Computed values

[DFT (LDA)] orthorhombic PtZrSi2 (Pmn21) (remark: doubtful: it includes the strain energy of another functional's geometry): E_form = -0.79 eV/atom
[PET-OMat-S (machine-learned potential)] monoclinic PbSn3Cs4I12 (Pm): E_form = -1.11 eV/atom
[PET-MAD-S 1.6 (machine-learned potential)] monoclinic ordered Hf3Zr0.5Ti0.5CN3 (Pm): E_form = -1.76 eV/atom
[DFT (LDA)] triclinic ordered In1.5Ga0.5Se2.5S0.5 (P1): E_form = -0.49 eV/atom
[revTPSS] monoclinic ordered PbS0.5Se0.5 (Cm): E_form = -0.52 eV/atom
[RPBE] monoclinic TiSiN2O (P21) (remark: doubtful: it includes the strain energy of another functional's geometry): E_form = -1.49 eV/atom
[DFT-PBEsol] Ag4Mg2Ge2Te7S (P1): E_form = -0.24 eV/atom
[SevenNet-0+D3(BJ) (machine-learned potential)] NbPO5 (P4/nmm): E_form = -2.47 eV/atom
[WC] monoclinic ordered Al1.5Ga0.5O3 (Cm): E_form = -2.86 eV/atom
[DFT-PBE] monoclinic Cu3InO2 (P2) (remark: doubtful): E_form = -0.40 eV/atom
[DFT (LDA)] VS2 (P-3m1): E_form = -1.07 eV/atom
[PET-OMat-S (machine-learned potential)] orthorhombic IrNbGe (Pnma): E_form = -0.51 eV/atom
[DFT-r2SCAN] hexagonal Mg3Sr (P63/mmc): E_form = 0.00 eV/atom
[DFT-PBEsol] FeRu (C2/m): E_form = 0.06 eV/atom
[rSCAN] rhombohedral ordered In0.5Ga0.5S (R3m) (remark: doubtful: it includes the strain energy of another functional's geometry): E_form = -0.72 eV/atom
[optB88-vdW] β-SrSi2 (I41/amd): E_form = -0.34 eV/atom [expt.: formation enthalpy = -120.9 kJ/mol (298 K, Knudsen effusion mass spectrometry and weight loss)]
[PBE+D3(BJ)] cubic PbMg2O4 (Fd-3m) (remark: doubtful: it includes the strain energy of another functional's geometry): E_form = -1.92 eV/atom
[DFT (LDA)] orthorhombic SnGeSi4 (Imm2) (remark: doubtful: it includes the strain energy of another functional's geometry): E_form = 0.11 eV/atom
[DFT (LDA)] Ga3As2Sb (Imm2) (remark: doubtful: it includes the strain energy of another functional's geometry): E_form = -0.23 eV/atom
[vdW-DF-cx] rhombohedral CdCl2 (R-3m), 2D sheet, 1 layer: E_form = -1.25 eV/atom
[MACE-MPA-0 (machine-learned potential)] hexagonal Rh3Hf3Si2Ge (P-6): E_form = -1.00 eV/atom
[PET-OMat-S+D3(BJ) (machine-learned potential)] ScYN2 (C2): E_form = -1.98 eV/atom
[MACE-MPA-0 (machine-learned potential)] cubic Zn8SeS6O (F-43m): E_form = -0.84 eV/atom
[DFT (LDA)] K2NaNb3S9 (P3m1) (remark: doubtful: it includes the strain energy of another functional's geometry): E_form = -1.04 eV/atom
[DFT-PBEsol] AuCuFe2Bi2 (P-4m2) (remark: doubtful: it includes the strain energy of another functional's geometry): E_form = 0.38 eV/atom
[MACE-MPA-0 (machine-learned potential)] monoclinic AlMgPO5 (P21/c): E_form = -2.89 eV/atom [expt.: AlMgPO5 (phase not stated): formation enthalpy = -2405 kJ/mol]
[DFT (LDA)] orthorhombic BiCdS2Cl (Pnma) (remark: doubtful: it includes the strain energy of another functional's geometry): E_form = -0.77 eV/atom
[optB88-vdW] trigonal ordered Cd0.5Hg0.5Te (P3m1) (remark: doubtful: it includes the strain energy of another functional's geometry): E_form = -0.19 eV/atom
[DFT-PBEsol] monoclinic AlInS3 (Cm): E_form = -0.80 eV/atom
[DFT-PBE] monoclinic ordered Al0.5In1.5BPAs2 (C2): E_form = 0.01 eV/atom
[DFT-PBEsol] tetragonal Al4Ba (I4/mmm) (remark: doubtful: it includes the strain energy of another functional's geometry): E_form = -0.28 eV/atom [expt.: formation enthalpy = -28 kcal/mol (298 K)]
[DFT (LDA)] TiWC (P3m1) (remark: doubtful: it includes the strain energy of another functional's geometry): E_form = -0.50 eV/atom